DFT results

[HSE] ordered HgSn₀.₅Si₀.₅As₂ (space group I-4): computed HOMO-LUMO energy gap ΔEHL = 0.017 eV
[DD-RSH-CAM] KBiS2 (space group P-3m1), neutral Bi-on-S antisite, 36-atom cell: computed max. energy gap near EF = 0.888 eV, largest single-site spin moment (m_max) = 0.315 μB [experiment: KBiS2 (R-3m): optical gap 1.55 eV (at room temperature, by diffuse reflectance, on a powder)]
[SevenNet-0 (machine-learned potential)] MnB4 (space group Pnnm): ΔHf = -0.3 eV atom⁻¹
[GGA-PBEsol] As₂Te₃, substitutional Cl on the Te site (3-fold site) in a sheet, dopant: Cl, 4.76% (remark: doubtful): WF = 4.2 eV
[vdW-DF3-opt2] Y₈C₃NS₄ (space group R-3m), substitutional P on the S site (site 2 of 2), 1-in-8 replacement (remark: doubtful: it includes the strain energy of another functional's geometry): ΔE_sub = 1.9 eV
[r²SCAN] BaCa₃Pd (space group I4mm), neutral Ca vacancy (5-fold site), cell size N_atoms = 25: average outward displacement of the defect's nearest neighbors = -0.207 angstrom, largest displacement magnitude among host-lattice atoms = 0.567 angstrom
[r²SCAN] ordered PbSn₂Se₂.₅Te₀.₅ (space group P3m1), neutral Pb on the Se site (site 2 of 5), 36-atom supercell, elemental reference states (remark: doubtful: the cells may differ in a second way, such as a distortion that only some of them made, so their differences needn't come from the stated change): E_form = 2.4 eV
[PET-MAD-S 1.6+D3(BJ) (machine-learned potential)] ordered W₀.₅Mo₀.₅S₂ (space group Pc), freestanding sheet, 2 monolayers: energy of cleavage = 0.5 J m⁻²
[r2SCAN+rVV10] CaMg₄Ir (space group Pmma), substitutional Mn on the Ir site, 1-in-4 replacement: average DOS within approximately ±0.4 eV of the Fermi level = 0.519 states/eV per atom, spin polarization near the Fermi level = -5.87 %, total spin magnetic moment of the cell = 3.559 μB, largest single-site spin moment (m_max) = 4.132 μB
[r²SCAN] MnFeBr₄ (space group R-3m), substitutional Cl on the Br site (next to 3 Mn), 1-in-16 replacement: spin polarization near the Fermi level = -99.95 %, total spin magnetic moment of the cell = 36 μB, largest single-site spin moment (m_max) = 4.596 μB
[HISS] Ag₆Al, film with its surfaces parallel to the (101) planes, slab thickness ca. 9 Å, Miller indices {771} in the underlying cubic lattice, Au substitution at the outermost Ag positions (remark: doubtful): average DOS within approximately ±0.2 eV of the Fermi level = 0.258 states/eV per atom
[PBEsol+U] PuOBr (space group P4/nmm), (100) surface, 8.1-Å-thick slab: valence band maximum below the vacuum level = 5.0 eV
[LDA] Rb₂CaZn₂Se₄ (space group C2/m), (010) surface, 8.2-Å-thick slab: computed bandgap = 1.1 eV
[r2SCAN+D3(BJ)] Hf₃VS₂Se₆ (space group Cm), freestanding sheet, 2 monolayers: mean nearest-neighbour (NN) spacing = 2.545 angstrom, distance between the outermost atomic planes = 9.305 angstrom, average spacing between adjacent layers = 6.095 angstrom
[r²SCAN] TiVO₄ (space group Pmma): average DOS within approximately ±0.4 eV of the Fermi level = 0.226 states/eV per atom, spin polarization near the Fermi level = 99.55 %, largest single-site spin moment (m_max) = 0.913 μB
[HSE] Hf₂CrSi₂ (space group P4/mbm), substitutional Ti on the Cr site, 1-in-6 replacement: ΔE_sub = -1.7 eV
[MACE-MPA-0 (machine-learned potential)] ordered Rb₀.₅K₀.₅SbS₂ (space group C2), (100) surface, 11.4-Å-thick slab: surface energy per unit area = 0.2 J m⁻²
[PET-OMAD-S (machine-learned potential)] ScAsSe (space group Pnma) (remark: without LO-TO splitting): highest phonon wavenumber at q = 0 (without LO–TO splitting) = 286 cm-1
[SevenNet-0 (machine-learned potential)] Pt₅Ni (space group Cmmm), (010) surface, 5.8-Å-thick slab: surface energy per unit area = 1.8 J m⁻²
[GGA-PBEsol] W₄C₃ (space group R-3m) (remark: without LO-TO splitting): highest phonon wavenumber at q = 0 (without LO–TO splitting) = 699 cm-1
[GGA-PBEsol] Na2AuCoO4 (space group Amm2), (010) surface, 7.2 Å film (remark: not the ground state): largest single-site spin moment (m_max) = 1.514 μB
[r²SCAN] Ga₃Al₁₀Zn₂P₆As₉ (space group Cm), dopants far apart (remark: doubtful): pair interaction energy (negative = attractive) = 0.004 eV
[r²SCAN] 2H-NbS₂ (space group P6₃/mmc), substitutional Cl on the S site, 1-in-16 replacement (remark: doubtful: it includes the strain energy of another functional's geometry): ΔE_sub = -1.0 eV
[GGA-PBEsol] ZrTa2NbN4 (space group P4mm), (110) surface, 11.0 Å film: surface energy per unit area = 1.4 J m⁻²
[GGA-PBEsol] HfPt₂NiSi₄ (space group Pm), neutral Hf vacancy, cell size N_atoms = 32: average DOS within approximately ±0.4 eV of the Fermi level = 0.355 states/eV per atom
[r2SCAN+SOC] ZnTe (space group P4₂/mnm), (100) surface, 7.4-Å-thick slab: valence band maximum below the vacuum level = 5.2 eV [experiment: ZnTe (F-43m): ionisation energy 5.79 eV]
[HSE12s] ordered Hf₀.₅Ti₀.₅Te₃ (space group P1): computed bandgap = 0.0 eV
[vdW-DF-cx] CeNiAs (space group P-6m2): average DOS within approximately ±0.4 eV of the Fermi level = 2.721 states/eV per atom, spin polarization near the Fermi level = 41.73 %, largest single-site spin moment (m_max) = 0.504 μB
[mBEEF] Co₂Pt (space group Pnma), (100) surface, 10.3-Å-thick slab (remark: doubtful: it includes the strain energy of another functional's geometry): surface energy per unit area = 2.1 J m⁻²
[MACE-MPA-0 (machine-learned potential)] ordered In₀.₇₅Ga₀.₂₅P₀.₂₅Sb₀.₇₅ (space group R3m): lowest zone-center optical phonon frequency (negative if imaginary) = 29.53 cm-1
[HSE] LiRuO₃ (space group Pnma), (001) surface, 10.0-Å-thick slab: valence band maximum below the vacuum level = 6.2 eV
[SCAN+rVV10] CoNi₄Al₅ (space group C2/m), (110) surface, 7.6-Å-thick slab (remark: doubtful: it includes the strain energy of another functional's geometry): surface energy per unit area = 2.4 J m⁻²